Calculated properties

ordered ScHf₀.₅Ti₀.₅Os₂ in I4/mmm was studied in r2SCAN, where its volume equals 16 Å³/atom. Within r2SCAN, Rh₂AlSi₂ in P-3m1 is found to have a volume of 14 Å³/atom. RaSm₆₃ in Fm-3m was studied in r2SCAN, where its volume equals 34 Å³/atom. Within r2SCAN, Y₃O in P6₃22 is found to have a volume of 23 Å³/atom. AuSi₇(P₂O₇)₈ in P-1 was studied in HSE06, where its volume equals 12 Å³/atom. Within r2SCAN, MgZrRu2 in Fm-3m is found to have a volume of 16 Å³/atom. ZrPtSn in F-43m was studied in r2SCAN+rVV10, where its volume equals 21 Å³/atom. Sr₃Cu₂Mo₄O₁₆ in P-1 was studied in HSE06, where its volume equals 15 Å³/atom. Within r2SCAN+rVV10, CsHf₂₀C₁₆Sb₈ in P-3m1 is found to have a volume of 18 Å³/atom. Within r2SCAN+rVV10, beta-Ag2Te in P21/c is found to have a volume of 22 Å³/atom. When it is measured, the volume is 22.56 Å³/atom (297 K, diffraction). In4Se5S in Imma was studied in r2SCAN+rVV10, where its volume equals 27 Å³/atom. Within r2SCAN, Ba₄Ir₆O₁₉ in I23 is found to have a volume of 14 Å³/atom. Within r2SCAN0, Ba₂₆YPO₂₆ in Fm-3m is found to have a volume of 21 Å³/atom. CsCuTe in Cmcm was studied in r2SCAN, where its volume equals 41 Å³/atom. HfSiO in P4/nmm was studied in r2SCAN, where its volume equals 15 Å³/atom. Within r2SCAN, Zr₄SiCN₄ in P3m1 is found to have a volume of 12 Å³/atom. Within r2SCAN, TlLu₁₇Ga₁₈O₅₄ in P3m1 is found to have a volume of 12 Å³/atom. Ti2Be3Ga in P63/mmc was studied in r2SCAN, where its volume equals 12 Å³/atom. Ba₁₅Ru₃O₁₉ in Pmmm was studied in r2SCAN, where its volume equals 19 Å³/atom. Within r2SCAN, Lu₂W₃O₁₂ in R-3c is found to have a volume of 21 Å³/atom. Within r2SCAN, Gd₂MgNiO₆ in P2₁/c is found to have a volume of 11 Å³/atom. AlTe₃ in Ibam was studied in r2SCAN+D4, where its volume equals 44 Å³/atom. Within PBEsol, LiCa3YMg3S8 in R-3m is found to have a volume of 20 Å³/atom. Within r2SCAN, SrMgGe in P4/nmm is found to have a volume of 26 Å³/atom.